Computed values

L12 Ag3Au (space group Pm-3m) by GGA-PBE → density 12.14 g/cm³, mean distance to the nearest neighbour 2.930 Å, lattice constant a 4.144 Å, mean distance from the Au site to its 12 nearest neighbours 2.930 Å
B6Al2P7As (space group P3m1) by r²SCAN → density 3.086 g/cm³, mean distance to the nearest neighbour 2.034 Å, lattice constant a 3.337 Å, lattice constant c 22.91 Å, mean distance from the B site to its 4 nearest neighbours 2.022 Å
NiBr3 (space group R-3) by rev-vdW-DF2 → density 5.063 g/cm³, mean distance to the nearest neighbour 2.440 Å, lattice constant a 6.204 Å, lattice constant c 17.61 Å, mean distance from the Ni site to its 6 nearest neighbours 2.443 Å
CdSnO2 (space group P4mm) by PBE+D3(BJ) → density 6.410 g/cm³, mean distance to the nearest neighbour 2.217 Å, lattice constant a 3.961 Å, mean distance from the Cd site to its 4 nearest neighbours 2.231 Å
InGa3As4 (space group P-4m2) by GGA-PBEsol → density 5.391 g/cm³, mean distance to the nearest neighbour 2.481 Å, lattice constant a 4.077 Å, lattice constant c 11.56 Å, mean distance from the As site to its 4 nearest neighbours 2.500 Å
Au3Si (space group Fm-3m) by r²SCAN → density 14.88 g/cm³, mean distance to the nearest neighbour 2.820 Å, lattice constant a 6.513 Å, mean distance from the Si site to its 8 nearest neighbours 2.820 Å
MgB2Cl8 (space group P-3m1) by PBE+D3(BJ) → density 2.020 g/cm³, mean distance to the nearest neighbour 1.909 Å, lattice constant a 6.441 Å, lattice constant c 7.542 Å, mean distance from the Cl site to its first shell of neighbours 1.863 Å
PbTiCl6 (space group R3) by PBE+D3(BJ) → density 3.546 g/cm³, mean distance to the nearest neighbour 2.415 Å, lattice constant a 6.791 Å, lattice constant c 16.46 Å, mean distance from the Cl site to its first shell of neighbours 2.357 Å
Cd2SeTe (space group R-3m) by GGA-PBE → density 6.825 g/cm³, mean distance to the nearest neighbour 2.938 Å, lattice constant a 4.175 Å, lattice constant c 20.86 Å, mean distance from the Cd site to its 6 nearest neighbours 2.974 Å
CoAgAl2 (space group P4/mmm) by GGA-PBEsol → density 6.702 g/cm³, mean distance to the nearest neighbour 2.545 Å, lattice constant a 2.858 Å, lattice constant c 6.696 Å, mean distance from the Ag site to its 14 nearest neighbours 2.901 Å
Sr2GaSbO6 (space group Fm-3m), (110) in-plane biaxial strain of +1% by GGA-PBEsol → density 6.193 g/cm³, mean distance to the nearest neighbour 2.133 Å, shortest distance from O to its first shell of neighbours 1.967 Å, longest distance from O to its first shell of neighbours 1.993 Å, strain normal to the (110) plane -0.632 %; vs experimental value: unstrained Sr2GaSbO6 (tetragonal, I4/m): density 6.22 g/cm³
AsNbO4 (space group P-4m2) by GGA-PBEsol → density 5.933 g/cm³, mean distance to the nearest neighbour 2.015 Å, lattice constant a 3.501 Å, lattice constant c 5.293 Å, mean distance from the As site to its 8 nearest neighbours 2.274 Å
hafnium diselenide (HfSe2) (space group P63/mmc) by PBE+D3(BJ) → density 7.714 g/cm³, mean distance to the nearest neighbour 2.687 Å, lattice constant a 3.634 Å, lattice constant c 12.66 Å, shortest distance from Hf to another atom 2.687 Å; vs experimental value: HfSe2 (P-3m1): density 7.46 g/cm³
Cd3BeS3Se (space group R3m) by GGA-PBEsol → density 4.825 g/cm³, mean distance to the nearest neighbour 2.294 Å, lattice constant a 7.943 Å, lattice constant c 9.853 Å, mean distance from the Be site to its 4 nearest neighbours 2.168 Å
TaWCo6 (space group P-6m2) by r²SCAN → density 13.04 g/cm³, mean distance to the nearest neighbour 2.460 Å, lattice constant a 5.087 Å, lattice constant c 4.084 Å, mean distance from the W site to its 12 nearest neighbours 2.544 Å
KCo2Al9 (space group P6/mmm) by GGA-PBEsol → density 3.166 g/cm³, mean distance to the nearest neighbour 2.509 Å, lattice constant a 7.957 Å, lattice constant c 3.824 Å, mean distance from the Al site to its first shell of neighbours 2.739 Å
LiNiPO4 (space group Pnma) by GGA-PBEsol (remark: not the ground state) → density 3.946 g/cm³, mean distance to the nearest neighbour 1.694 Å, lattice constant a 9.972 Å, lattice constant b 5.816 Å, lattice constant c 4.662 Å, mean distance from the Ni site to its 6 nearest neighbours 2.064 Å; vs experimental value: a = 10.03, b = 5.847, c = 4.677 Å (olivine, orthorhombic, single crystal, 300 K, Pnma setting, neutron diffraction, on the paper's own axes)
wurtzite CdS (space group P63mc) by GGA-PBE → density 4.632 g/cm³, mean distance to the nearest neighbour 2.561 Å, lattice constant a 4.189 Å, lattice constant c 6.817 Å, mean distance from the S site to its 4 nearest neighbours 2.562 Å; vs experimental value: density 4.8 g/cm³ (Ag-activated scintillator), a = 4.135, c = 6.749 Å (wurtzite, from (10-10) surface unit mesh, LEED intensity analysis)
CoIrNi2Si4 (space group Pm) by GGA-PBEsol → density 8.070 g/cm³, mean distance to the nearest neighbour 2.292 Å, lattice constant a 5.247 Å, lattice constant b 3.244 Å, lattice constant c 5.813 Å, β of the conventional cell 90.20 °
tungsten (W) (space group Pm-3n) by r²SCAN → density 18.85 g/cm³, mean distance to the nearest neighbour 2.605 Å, lattice constant a 5.060 Å, shortest distance from W to another atom 2.530 Å; vs experimental value: density 19.1 g/cm³ (β (A15, Cr3Si type), pycnometric), a = 5.048 Å (A15, 293 K)
InAg3O2 (space group Pmma) by r²SCAN → density 7.168 g/cm³, mean distance to the nearest neighbour 2.123 Å, lattice constant a 8.248 Å, lattice constant b 6.358 Å, lattice constant c 4.156 Å, mean distance from the Ag site to its 2 nearest neighbours 2.095 Å
Sr2SnPbO6 (space group Pmm2) by GGA-PBEsol → density 6.879 g/cm³, mean distance to the nearest neighbour 2.167 Å, lattice constant a 4.122 Å, lattice constant b 8.315 Å, lattice constant c 4.205 Å, mean distance from the Pb site to its 6 nearest neighbours 2.118 Å
antifluorite magnesium stannide by r²SCAN → density 3.595 g/cm³, mean distance to the nearest neighbour 2.928 Å, lattice constant a 6.761 Å, mean distance from the Sn site to its 8 nearest neighbours 2.928 Å; vs experimental value: density 3.6 g/cm³ (antifluorite), a = 6.779 Å (cubic)
SrNi2As2 (space group P4/nmm) by GGA-PBEsol → density 7.016 g/cm³, mean distance to the nearest neighbour 2.559 Å, lattice constant a 4.180 Å, lattice constant c 9.614 Å, mean distance from the Ni site to its first shell of neighbours 2.408 Å
Li2GaAlO4 (space group C2/m) by GGA-PBEsol → density 4.282 g/cm³, mean distance to the nearest neighbour 1.976 Å, lattice constant a 9.684 Å, lattice constant b 2.858 Å, lattice constant c 4.964 Å, β of the conventional cell 99.73 °
Mg2ScAl3O8 (space group R-3m) by GGA-PBEsol → density 3.551 g/cm³, mean distance to the nearest neighbour 1.944 Å, lattice constant a 5.794 Å, lattice constant c 14.60 Å, mean distance from the Mg site to its 4 nearest neighbours 1.973 Å
C15 ZrMo2 (space group Fd-3m), [110] axis strained uniaxially by +1.6% by r²SCAN → density 8.536 g/cm³, mean distance to the nearest neighbour 2.829 Å, shortest distance from Zr to its first shell of neighbours 3.128 Å, longest distance from Zr to its first shell of neighbours 3.315 Å, mean transverse strain -0.550 %; vs experimental value: unstrained ZrMo2 (C15 Laves, Fd-3m): density 8605 kg/m³ (polycrystal, X-ray density)
Fe2PtPd (space group Cmmm) by GGA-PBEsol → density 12.92 g/cm³, mean distance to the nearest neighbour 2.648 Å, lattice constant a 5.356 Å, lattice constant b 7.409 Å, lattice constant c 2.676 Å, mean distance from the Pd site to its 12 nearest neighbours 2.658 Å
LiAu2 (space group P-3m1) by GGA-PBEsol → density 14.10 g/cm³, mean distance to the nearest neighbour 2.685 Å, lattice constant a 2.823 Å, lattice constant c 6.839 Å, mean distance from the Au site to its 12 nearest neighbours 2.844 Å
AuCuO (space group Cmme), at 1.5 GPa by LDA → density 10.81 g/cm³, mean distance to the nearest neighbour 1.876 Å, shortest distance from O to its first shell of neighbours 1.806 Å, change in volume -1.214 %
GeSn2N4 (space group Pm) by GGA-PBEsol → density 5.865 g/cm³, mean distance to the nearest neighbour 1.937 Å, lattice constant a 8.294 Å, lattice constant b 3.309 Å, lattice constant c 8.567 Å, β of the conventional cell 118.2 °
RhCuAl4 (space group I422) by GGA-PBE → density 4.963 g/cm³, mean distance to the nearest neighbour 2.565 Å, lattice constant a 6.029 Å, lattice constant c 5.052 Å, mean distance from the Rh site to its 10 nearest neighbours 2.572 Å